Simulation summary

r2SCAN+rVV10 gives the (01-12) Al3InTe6 surface (space group P32) (remark: may be polar) a surface energy of 0.57 J/m2.
Experiment gives AgAlO2 (Pna21) a band gap of 2.95 eV (powder). DFT-HSE06 gives beta-silver aluminate a computed band gap of 2.40 eV.
DFT-r2SCAN predicts that the (10-11) Mn2O6Sn surface (space group P-31m) has a surface energy of 1.33 J/m2.
r2SCAN+rVV10 predicts that a neutral vacant Te site in As2GaNaSr4Te3 (space group Cccm) (Te-rich) has a formation energy of 4.22 eV.
revTPSS predicts that Au2N3Nb4 (space group R-3m) has a net magnetic moment of 0.00 μB/atom.
DFT-r2SCAN predicts that Cu7Se4 (space group P-3m1) has a volume of 18.0 Å³/atom.
DFT-r2SCAN gives NaS3SiSr3 (space group I-43m) a bulk modulus of 42 GPa.
r2SCAN+D4 predicts that ITe2Zr2 (space group P-3m1) has a formation energy of -0.96 eV/atom.
r2SCAN+rVV10 gives MgAs2O6 (space group P42/mnm) a shear modulus of 127 GPa and a Young's modulus of 318 GPa.
DFT-r2SCAN gives SeSi5Zr4 (space group Cmcm) an elongation of the equilibrium shape of 1.16, a flatness of the equilibrium shape of 4.88, a share of the equilibrium shape on its main form of face of 72 %, a mean surface energy of the equilibrium shape of 0.64 J/m², a formation energy of a 5 nm particle of -0.803 eV per atom and a sphericity of the equilibrium shape of 0.61.
r2SCAN+U predicts that K2Li3MnO4 (space group P-1) has a formation energy of -1.88 eV/atom.
r2SCAN+D4 predicts that Li4Ge(C6H4O2N)(C6H4O3N)3·4H2O (space group P1) (remark: the magnetic order is undecided) has a net magnetic moment of 0.03 μB/atom.
r2SCAN+rVV10 predicts that BaLuSeSn2Y (space group Amm2) has a formation energy of -1.24 eV/atom.
r2SCAN+D4 gives Br2Ge3I4 (space group P-3m1) a shear modulus of 9 GPa.
r2SCAN+rVV10 gives BaLa3SbTe3 (space group P63mc) a volume of 36.3 Å³/atom.
DFT-PBEsol gives CuAu8As (space group P-31m) a volume of 18.1 Å³/atom.
DFT-r2SCAN gives AgIr5La12O36 (space group P-1) a net magnetic moment of 0.00 μB/atom.
DFT-r2SCAN gives AlBa2HO9P2 (space group P21/m) a net magnetic moment of 0.00 μB/atom.
DFT-r2SCAN predicts that ordered inverse spinel magnesium gallate (space group P4122) has a formation energy of -2.39 eV/atom.
DFT-r2SCAN gives AgCsHfSSe2 (space group Pnma) an electronic permittivity by r2SCAN of 6.21.
r2SCAN+rVV10 gives CdCu2Se2SiTe2 (space group Fmm2) a net magnetic moment of 0.00 μB/atom.
DFT-r2SCAN gives the (101) surface of In3AlAs4 (space group I-42m) a surface energy of 0.85 J/m2.
DFT-r2SCAN gives the (310) HfNi surface (space group Pnma) (no spin) a surface energy of 2.08 J/m2.
r2SCAN+rVV10 predicts that CaHfSc2Te6 (space group C2/m) has a shear modulus of 14 GPa and a Young's modulus of 37 GPa.